First-principles data

formula; symmetry; method; remark; calculated E_gap [eV]; expt.
SiTeS; C2/m; HSE; -; 1.87; -
TaBe3; R-3m, rhombohedral; r²SCAN; -; 0.00; -
Tl2Cu2SnS4; Ibam, orthorhombic; HSEsol; -; 0.98; band gap 1.4 eV (powder)
HfP2; Pnma, orthorhombic; r²SCAN; -; 0.00; -
Sc17VB36; R-3m, rhombohedral; r²SCAN; -; 0.00; -
Ca2ZrO4; Pbca, orthorhombic; r²SCAN; -; 4.46; -
α-Fe2O3; -; HSE; -; 3.42; band gap 2.2 eV (hematite, direct)
Bi2MgTiO6; R3, rhombohedral; HSE; -; 4.01; -
AgCu3In4Te8; P1; HSE06 with spin-orbit coupling; -; 0.75; -
NASICON-type Na4Hf2Si3O12; -; evGW0; -; 7.71; -
Pb15Zr16OsO48; P1, triclinic; HSE; -; 2.08; -
Ca2PbSnTe4; P4/mmm, tetragonal; HSE; without spin-orbit coupling; 0.75; -